First-principles data

Crystal & Space group & Theory & Result & expt. \\
\hline
Al2SrSe4 & I-4, tetragonal & DFT (PBE) & magnetization M 0.0 μB per atom & - \\
double perovskite WCuSr2O6 & - & DFT (r2SCAN) & volume 12 Å3/atom & volume = 12.32 Å³/atom (diffraction) \\
TaLi6KO6 & R-3m, rhombohedral & DFT (r2SCAN) & bulk modulus B0 103 GPa & - \\
Ti2WC3 & R-3m & DFT (r2SCAN) & volume 10 Å3/atom & - \\
ScBaO2F & P4/mmm, tetragonal & hybrid DFT (HSE06) & calculated band gap 4.8 eV & - \\
PbRaO3 & Imma, orthorhombic & DFT (r2SCAN) & energy cost of O2 loss 2.15 eV per molecule; first-step weight loss due to O2 release 1.4 % & - \\
PtYGe & Imm2, orthorhombic & DFT (r2SCAN) & volumetric mass density 10.12 g/cm^3; energy relative to competing phases 24 meV atom⁻¹; E_coh 5.77 eV atom⁻¹; total density of states (TDOS) at EF 0.61 per eV per atom & - \\
2H-BaMnO3 & P63/mmc & r2SCAN+rVV10 & volume 13 Å3/atom & volume = 13.54 Å³/atom (diffraction) \\
Tl2HgSiTe4 & I-42m & r2SCAN+rVV10 & bulk modulus B0 28 GPa & - \\
KClO4 & I-42m & DFT (PBE) & volumetric mass density 2.08 g/cm^3; energy relative to competing phases 33 meV atom⁻¹; E_coh 3.10 eV atom⁻¹ & KClO4 (Pnma): density = 2520 kg/m³ (298 K) \\
Ca3Mg & Pm-3m & DFT (PBE) & formation enthalpy 0.0 eV atom⁻¹ & - \\
LuCsSe2 & P-6m2, hexagonal & hybrid DFT (HSE06) & calculated band gap 2.4 eV & - \\